* Cd2Ge2S3Te (Pmmm): DFT (LDA) (remark: doubtful: it includes the strain energy of another functional's geometry) formation energy -0.3 eV/atom
* FeNi (R-3m): PET-OMat-S (machine-learned potential) volume 11 Å³/atom [experiment: FeNi (P4/mmm): volume = 11.49 Å³/atom (diffraction)]
* Ga7Sn (R3): DFT (PBE) formation energy 0.0 eV/atom
* CuIr (P-6m2), under uniaxial strain of -1.5% in the [1-100] direction: DFT (PBEsol) volume 13 Å³/atom